Calculated properties

[WC] Sn2HfSiO8 [Cmmm] (remark: doubtful: it includes the strain energy of another functional's geometry): formation enthalpy = -2.31 eV per atom
[DFT (LDA)] RhPS [P213]: cell volume per atom = 14.5 Å3/atom
[DFT-PBEsol] BaSr5S2Se4 [C2/m]: longitudinal acoustic velocity (polycrystalline average) = 4.369 km/s, aggregate shear-wave velocity VS = 2.553 km/s, θD^el = 272.7 K
[DFT (r2SCAN)] stishovite (SiO2) [P42/mnm], -3% [100] uniaxial strain, lateral dimensions fixed: calculated bandgap energy = 6.97 eV [measured: unstrained SiO2 (P42/mnm): optical gap = 8.75 eV (single crystal, 290 K, optical absorption threshold)]